Computed values

hexagonal Ti3Ru3AsP2 (P-6) was studied in r2SCAN, where its spread of the SC gap Δ(k) over the FS (r2SCAN, incl. any SOC correction) equals 31 %, its London magnetic penetration depth of the defect-free crystal (r2SCAN plus any SOC correction) equals 112 nm, its clean-limit coherence length (r2SCAN, with any SOC correction) equals 10 nm, its product λ⟨ω²⟩ of EPC constant and mean square phonon frequency in r2SCAN, with any SOC correction equals 372 meV² and its ω_log (r2SCAN, with any SOC correction) equals 12.3 meV.
tetragonal TlAlTe2 (I4/mcm) was studied in r²SCAN+rVV10, where its enthalpy of formation equals -0.55 eV per atom.
The (110) facet of cubic Cr3Ga (Fm-3m) was studied in r2SCAN, where its surface formation energy equals 1.87 J/m2.
pyrochlore Y2Mn2O7 was studied in r²SCAN+U, where its mean atomic volume equals 11.1 Å^3/atom. In experiments on it, the volume is 11.06 Å³/atom (298 K, diffraction).
Within isotropic Eliashberg theory in r²SCAN, rhombohedral Sc3Zr2N4 (R-3m) is found to have an isotropic Eliashberg Tc of 0.5 K.
rhombohedral HfOS (R-3m) was studied in r²SCAN+rVV10, where its mean atomic volume equals 16.5 Å^3/atom.
orthorhombic Cu2ZnBSe3Br (Pmn21) was studied in HSE06, where its mean atomic volume equals 20.8 Å^3/atom.
Within r2SCAN, triclinic YBi7Mo4O24 (P1) is found to have a mean atomic volume of 13.9 Å^3/atom.
Within r²SCAN with the gap of HSE06, with independent particles, rhombohedral Zr2Ru3Sb2 (R3m) (gap: HSE06, wavelength: 450, period: 100, width: 30, height: 150) is found to have a film n at 450 nm of 4.72 and an extinction coefficient κ of the film at a wavelength of 450 nm of 2.43.
Within an optimally tuned hybrid (PBE-based), spinel ZnSc2O4 is found to have an optimally tuned αSR of 26.9 % and a Wannier spread Ω of the orbital used for tuning of 1.09 Å².
Within Boltzmann equation in r²SCAN, cubic K3HTe (Pm-3m) (temperature: 300) is found to have a mean relative phonon linewidth at 300 K (BTE, r2SCAN) of 8.20 %.
rhombohedral Cu3GaAl2O6 (R-3c) (temperature: 300) was studied in Boltzmann equation in PET-MAD, on a structure that the potential relaxed and DFT didn't, where its ratio of coherences' conductivity κC to total lattice thermal conductivity at 300 K (Boltzmann equation, machine-learned force field) equals 2.17 %, its relative contribution of four-phonon processes to the scattering of heat-carrying modes at 300 K, from the Boltzmann transport equation with a machine-learned potential equals 9.1 %, its κ-weighted median phonon MFP (MLIP, BTE, 300 K) equals 141.9 nm, its 300 K lattice thermal conductivity (LTC) along a from the Peierls–Boltzmann equation using a machine-learned potential equals 21.08 W/(m K), its lattice thermal conductivity along the b axis at 300 K from the Boltzmann transport equation with a machine-learning potential equals 21.08 W/(m K) and its lattice thermal conductivity along [001] at 300 K obtained by solving the BTE with MLIP force constants equals 26.62 W/(m K).
Within r²SCAN+U, trigonal LiCr(TeO3)2 (P3) is found to have a net magnetization of 0.00 Bohr magnetons per atom.
Within HSE06, monoclinic K2I4O11 (C2/c) is found to have a calculated Eg of 5.17 eV.
rhombohedral GeS (R-3m) was studied in HSE06, where its calculated smallest direct band-gap energy Eg,dir equals 0.81 eV and its calculated band gap with SOC equals 0.48 eV. Measurements on GeS (Pnma) find a smallest direct gap of 1.6 eV (single crystal, room-temperature absorption). Measurements on GeS (orthorhombic layered alpha-GeS, Pnma) find a band gap of 1.69 eV (0 K, optical absorption).
BaSn2TeSe2 (P-3m1) was studied in r²SCAN+rVV10, where its bulk modulus B equals 47 GPa.